{"compound": "SnScIO6", "space_group": "#149", "method": "HISS", "lowest optical phonon at the zone centre (negative if imaginary) [cm⁻¹]": 31.00}
{"compound": "double perovskite Ba2ScNbO6", "space_group": "Fm-3m", "method": "N12", "lowest optical phonon at the zone centre (negative if imaginary) [cm⁻¹]": 85.48}
{"compound": "Co2CaSi2", "space_group": "#139", "system": "(001) biaxial strain, ε_∥ = +2.4%, ε_⊥ = 0", "method": "PET-MAD-S 1.6 (machine-learned potential)", "lowest optical phonon at the zone centre (negative if imaginary) [cm⁻¹]": 193.3}
{"compound": "TaCo2Si3", "space_group": "#115", "method": "r²SCAN", "lowest optical phonon at the zone centre (negative if imaginary) [cm⁻¹]": 174.8}
{"compound": "MnNaSb", "space_group": "#129", "method": "GGA-PBEsol", "remark": "not the ground state", "lowest optical phonon at the zone centre (negative if imaginary) [cm⁻¹]": 36.59}
{"compound": "TaLi3O4", "space_group": "#12", "system": "(001) plane strained biaxially by +2%", "method": "GGA-PBEsol", "remark": "doubtful: two programs disagree under PBEsol", "lowest optical phonon at the zone centre (negative if imaginary) [cm⁻¹]": 71.22}
{"compound": "LiF", "system": "(110) plane strained biaxially by -1.6%", "method": "GGA-PBEsol", "lowest optical phonon at the zone centre (negative if imaginary) [cm⁻¹]": 322.0, "mean lattice thermal conductivity at 300 K [W/(m K)]": 16.95, "mean lattice thermal conductivity at 300 K with a single isotope of each element [W/(m K)]": 17.09, "experiment": "unstrained LiF (Fm-3m): thermal conductivity 14.2 W/(m K) (295 K, experimental value quoted from Sirdeshmukh's Alkali Halides handbook)"}
{"compound": "In4N2PSb", "space_group": "#156", "system": "at the lattice parameters of In4N2PAs", "method": "PET-OMat-S (machine-learned potential)", "lowest optical phonon at the zone centre (negative if imaginary) [cm⁻¹]": 18.23}
{"compound": "Zn2Mg3O5", "space_group": "#139", "system": "applied [001]–[100] shear of +3.6%", "method": "GGA-PBEsol", "lowest optical phonon at the zone centre (negative if imaginary) [cm⁻¹]": 115.9, "mean lattice thermal conductivity at 300 K [W/(m K)]": 12.07, "lattice thermal conductivity across the c axis at 300 K [W/(m K)]": 13.23, "mean lattice thermal conductivity at 300 K with a single isotope of each element [W/(m K)]": 12.31}
{"compound": "Cd2YBiO6", "space_group": "R3", "method": "GGA-PBEsol", "lowest optical phonon at the zone centre (negative if imaginary) [cm⁻¹]": 89.39}
{"compound": "LaZnAl", "space_group": "Imm2", "system": "-1% biaxial strain in the (001) plane", "method": "GGA-PBEsol", "lowest optical phonon at the zone centre (negative if imaginary) [cm⁻¹]": 67.56}
{"compound": "Bi3Ba6IBr2", "space_group": "#12", "method": "GGA-PBEsol", "lowest optical phonon at the zone centre (negative if imaginary) [cm⁻¹]": 38.40}
{"compound": "Na2K3RbAs2", "space_group": "#156", "system": "-3% [11-20] uniaxial strain, lateral dimensions fixed", "method": "GGA-PBEsol", "lowest optical phonon at the zone centre (negative if imaginary) [cm⁻¹]": 49.95}
{"compound": "Cd2In3GaO8", "space_group": "R-3m", "method": "GGA-PBEsol", "lowest optical phonon at the zone centre (negative if imaginary) [cm⁻¹]": 85.02}
{"compound": "InB3P3Sb", "space_group": "#156", "method": "HSE", "lowest optical phonon at the zone centre (negative if imaginary) [cm⁻¹]": 56.38}
{"compound": "Ca2CdO3", "space_group": "Immm", "method": "GGA-PBEsol", "lowest optical phonon at the zone centre (negative if imaginary) [cm⁻¹]": 117.1, "mean electronic relative permittivity": 4.520, "long-wavelength refractive index (mean over directions)": 2.126}
{"compound": "W2V3", "space_group": "#166", "method": "GGA-PBEsol", "lowest optical phonon at the zone centre (negative if imaginary) [cm⁻¹]": 156.8}
{"compound": "HfLiNO", "space_group": "#59", "method": "MACE-MPA-0+D3(BJ) (machine-learned potential)", "lowest optical phonon at the zone centre (negative if imaginary) [cm⁻¹]": 96.50}
{"compound": "Ni2Al3", "space_group": "#71", "system": "(100) plane strained biaxially by -1%", "method": "r²SCAN", "lowest optical phonon at the zone centre (negative if imaginary) [cm⁻¹]": 99.41}
{"compound": "LaOBr", "space_group": "#129", "system": "at p = 1.5 GPa", "method": "LDA+SOC", "lowest optical phonon at the zone centre (negative if imaginary) [cm⁻¹]": 104.8}
{"compound": "Rh3Sn", "space_group": "I4/mmm", "system": "-1% biaxial strain in the (100) plane", "method": "r²SCAN", "lowest optical phonon at the zone centre (negative if imaginary) [cm⁻¹]": 133.8}
{"compound": "L12 Ir3Ta", "system": "at p = 6 GPa", "method": "GGA-PBEsol", "lowest optical phonon at the zone centre (negative if imaginary) [cm⁻¹]": 137.0}
{"compound": "Nb4B2SnTe", "space_group": "#187", "system": "+2.4% [11-20] uniaxial strain, lateral dimensions fixed", "method": "r²SCAN", "lowest optical phonon at the zone centre (negative if imaginary) [cm⁻¹]": 84.33}
{"compound": "Hf2N2Se", "space_group": "#71", "method": "GGA-PBEsol", "lowest optical phonon at the zone centre (negative if imaginary) [cm⁻¹]": 47.26, "mean electronic relative permittivity": 8.551, "mean lattice thermal conductivity at 300 K [W/(m K)]": 9.773, "mean lattice thermal conductivity at 300 K with a single isotope of each element [W/(m K)]": 9.924, "long-wavelength refractive index (mean over directions)": 2.924}
{"compound": "YInSc2N4", "space_group": "#12", "method": "GGA-PBEsol", "lowest optical phonon at the zone centre (negative if imaginary) [cm⁻¹]": 117.1}
{"compound": "Al3MoTi4", "space_group": "#139", "method": "PET-OMat-S (machine-learned potential)", "lowest optical phonon at the zone centre (negative if imaginary) [cm⁻¹]": 111.9}
{"compound": "Co2BaF6", "space_group": "#162", "system": "uniaxial strain ε = +0.8% along [11-20]", "method": "HSE", "lowest optical phonon at the zone centre (negative if imaginary) [cm⁻¹]": 82.73}
{"compound": "AlGa3NAs3", "space_group": "#6", "system": "(001) plane strained biaxially by +1%", "method": "r²SCAN", "lowest optical phonon at the zone centre (negative if imaginary) [cm⁻¹]": 60.19}
{"compound": "HgGeS", "space_group": "#156", "method": "rVV10", "lowest optical phonon at the zone centre (negative if imaginary) [cm⁻¹]": 23.47}
{"compound": "ω-Nb", "system": "uniaxial strain ε = -1.5% along [1-100]", "method": "GGA-PBEsol", "lowest optical phonon at the zone centre (negative if imaginary) [cm⁻¹]": -174.6}
{"compound": "B4P3Sb", "space_group": "#156", "system": "uniaxial strain ε = +1% along [1-100]", "method": "BEEF-vdW", "remark": "doubtful: the smearing may have much effect on the result", "lowest optical phonon at the zone centre (negative if imaginary) [cm⁻¹]": 106.0}
{"compound": "Pd2AgSn", "space_group": "P4/mmm", "method": "PET-OMat-S (machine-learned potential)", "lowest optical phonon at the zone centre (negative if imaginary) [cm⁻¹]": 92.88}